Computed values

anti-La2O3-type trimagnesium dinitride / BLYP / average volume per atom 12.0 Å³ per atom
Hf4MnRh3 [P4/mmm], +1.6% uniaxial strain along [110] / HSE06 / average volume per atom 16.9 Å³ per atom
Rh2CoGe [I4/mmm] / SevenNet-l3i5 (machine-learned potential) / average volume per atom 13.5 Å³ per atom
orthorhombic BaCu2Bi4 [Cmmm] / r2SCAN+D3(BJ) / average volume per atom 27.9 Å³ per atom
RhSn2 [I4/mcm], -2% biaxial strain in the (110) plane / MACE-MPA-0 (machine-learned potential) / average volume per atom 19.6 Å³ per atom [experimental value: unstrained RhSn2 (I4/mcm): volume 19.25 Å³/atom (diffraction)]
Cu3AsS4 [I-42m] / PBEsol / average volume per atom 17.8 Å³ per atom [experimental value: Cu3AsS4 (Pmn21): volume 18.27 Å³/atom (diffraction)]
tetragonal ordered Sn0.5Ge0.25Si0.25O2 [I-4] / rigid-ion Morse (force field) / average volume per atom 10.5 Å³ per atom
orthorhombic Fe2PtNi5 [Cmmm] / EAM (force field) / average volume per atom 11.3 Å³ per atom
PtCu3Al6 [P3m1], +1.2% biaxial strain in the (0001) plane / r2SCAN / average volume per atom 15.3 Å³ per atom
CsCl-type cobalt monosilicide / MACE-MPA-0 (machine-learned potential) / average volume per atom 10.4 Å³ per atom
Cd2ZnSSe2 [Cmc21], +2.4% uniaxial strain along [100] / HSE06 / average volume per atom 25.9 Å³ per atom
monoclinic Fe3Si4 [C2/m], AFM stacking of FM (010) layers / BEEF-vdW / average volume per atom 12.9 Å³ per atom